## tetragonal TiRu3Al2 (P4/mmm, No. 123), neutral Ru on the Al site, supercell of 24 atoms
HSEsol results
DOS near EF (about ±0.4 eV): 0.389 states/eV per atom

## MnHgC4N4S4 (I-4)
r2SCANh results
calculated widest DOS gap near the Fermi level EF: 3.150 eV
calculated HOMO-LUMO gap: 3.150 eV
largest atomic spin magnetic moment: 4.443 Bohr magnetons

## orthorhombic Zr2AuC (Cmcm, No. 63), (001) facet, film 4.7 angstroms in thickness
r2SCAN+SOC results
E_vac − EF: 3.58 eV

## tetragonal PdAuAgCu (P4mm, No. 99), (110) facet, film 4.0 angstroms in thickness
PBEsol results
remark: doubtful
E_vac − EF: 5.04 eV

## cubic TaPtAl (F-43m, No. 216), (110) facet, film 6.4 angstroms in thickness
rMS-RPBEl results
remark: doubtful: it includes the strain energy of another functional's geometry
surface formation energy: 2.46 J/m^2

## SrPt4ZnSb (P-1), neutral Zn vacancy, 42-atom cell
HSE06 results
DOS near EF (about ±0.4 eV): 0.237 states/eV per atom

## tetragonal MgNbCo2 (P4/mmm, No. 123), (110) facet, film 4.3 angstroms in thickness
PBEsol results
surface formation energy: 1.78 J/m^2

## trigonal Ba6PtNi (P-31c, No. 163)
r2SCAN results
volume: 49.1 Å³ per atom

## orthorhombic TiWMoAl9 (Fmm2, No. 42), neutral missing Al atom (next to 8 Al, 2 Mo and 2 W), 36-atom simulation cell, with respect to the elemental phases
optB88-vdW results
remark: doubtful: it includes the strain energy of another functional's geometry
defect formation enthalpy ΔHf: 0.78 eV

## Zr5Ge3 (P63/mcm), Sr substituting for Zr (8-fold site), 1 in 20
r2SCAN results
unit-cell edge length a: 8.117 Å
cell length c: 5.682 Å
average bond length at the dopant site (8 nearest neighbors): 2.953 Å
volumetric strain based on volume per atom: 2.024 %

## cubic PtZn3 (Pm-3m, No. 221), Co on the Pt site, 1 out of 8
HSE06 results
ΔE_sub: 2.42 eV

## rhombohedral MnCr2GeSe6 (R3, No. 146), neutral missing Cr atom (site 2 of 2), supercell of 30 atoms
HSE06 results
DOS near EF (about ±0.4 eV): 0.270 states/eV per atom
spin polarization ratio near the Fermi energy: 71.66 %
total magnetic moment per cell: 26.89 Bohr magnetons
largest atomic spin magnetic moment: 4.282 Bohr magnetons

## cubic TiCrMnAl (F-43m, No. 216)
PBEsol results
θD from the mean sound velocity: 536.0 K

## tetragonal HfAsP (P4/nmm, No. 129), (100) facet, film 14.3 angstroms in thickness
LDA results
remark: doubtful: it includes the strain energy of another functional's geometry
surface formation energy: 1.69 J/m^2

## orthorhombic BaZn5 (Cmcm, No. 63)
r2SCAN results
DOS near EF (about ±0.4 eV): 0.377 states/eV per atom

## ThSi2-type YSi2 (I41/amd), (110) surface, 5.5 Å film
rev-vdW-DF2 results
E_vac − EF: 4.10 eV
measured: YSi2 (phase not stated): work function 3.26 eV

## monoclinic VMoSb4 (Cm, No. 8), Nb on the Mo site, 1 out of 6
r2SCAN results
DOS near EF (about ±0.4 eV): 0.446 states/eV per atom

## rhombohedral Ti2AlC (R-3m, No. 166), neutral interstitial N atom, supercell of 28 atoms
HSE06 results
DOS near EF (about ±0.4 eV): 0.302 states/eV per atom

## monoclinic HgGeSe (P21/m, No. 11), (100) facet, film 11.8 angstroms in thickness
PBEsol results
remark: doubtful
E_vac − EF: 4.23 eV

## monoclinic Ba2Bi2S5 (C2/m, No. 12), (100) facet, film 11.8 angstroms in thickness
PBEsol results
surface formation energy: 0.28 J/m^2

## tetragonal Y4ScS5 (I4/mmm, No. 139), neutral missing S atom (next to 1 Sc and 5 Y), supercell of 50 atoms
r2SCAN results
average outward breathing displacement of the defect's nearest neighbours: 0.001 Å
greatest distance moved by any host atom: 0.067 Å

## tetragonal FeCoHfSi2 (I-4m2, No. 119), neutral Co on the Fe site, supercell of 25 atoms
HSE06 results
DOS near EF (about ±0.4 eV): 0.279 states/eV per atom

## orthorhombic CsRb3Pt2Bi4 (Amm2, No. 38)
PBEsol results
E_form: -0.33 eV/atom

## triclinic WVS2Se2 (P1, No. 1)
HSE12s results
DOS near EF (about ±0.4 eV): 0.372 states/eV per atom

## ZrFe4Al8 (I4/mmm), neutral Zr-on-Fe antisite, 26-atom cell
HISS results
DOS near EF (about ±0.4 eV): 0.292 states/eV per atom
spin polarization ratio near the Fermi energy: -10.85 %
total magnetic moment per cell: 12.85 Bohr magnetons
largest atomic spin magnetic moment: 2.468 Bohr magnetons

## tetragonal Pd5Ni (P4/mmm, No. 123), (110) facet, film 3.8 angstroms in thickness
BEEF-vdW results
remark: doubtful: it includes the strain energy of another functional's geometry
surface formation energy: 1.53 J/m^2

## tetragonal Hf2MoGa5 (I4/mmm, No. 139), neutral Ga on the Mo site, 32-atom simulation cell, with respect to the elemental phases
SOGGA11 results
remark: doubtful: it includes the strain energy of another functional's geometry
defect formation enthalpy ΔHf: -0.88 eV

## tetragonal Sr2Ag2NiO2Se2 (I4/mmm, No. 139), (100) facet, film 4.0 angstroms in thickness
HSE06 results
calculated E_gap: 0.00 eV

## monoclinic Ca4LaB3O10 (Cm, No. 8), S on the O site (site 2 of 6), 5% S-doped
HSE06 results
unit-cell edge length a: 8.436 Å
b: 15.83 Å
cell length c: 3.686 Å
average distance from the dopant site to its nearest neighbor: 1.839 Å
volumetric strain based on volume per atom: 3.665 %

## tetragonal BaIn2Ga2 (I4/mmm, No. 139)
r2SCAN results
unit-cell edge length a: 4.785 Å
cell length c: 11.33 Å
D_calc: 6.481 g/cc
mean distance to the closest neighbouring atom: 2.887 Å
smallest interatomic separation: 2.555 Å

## AsTe2, slab model of the (0001) surface, ~11 Å thick, outermost Te replaced by S
PBEsol+D3(BJ) results
remark: doubtful
E_vac − EF: 5.45 eV

## hexagonal gallium monophosphide, Rh on the Ga site, 1 out of 18
HSE06 results
calculated widest DOS gap near the Fermi level EF: 0.766 eV
calculated HOMO-LUMO gap: 0.000 eV
measured: GaP (P63mc): band gap 2.19 eV (nanostructure, film, 10 K, photoluminescence excitation)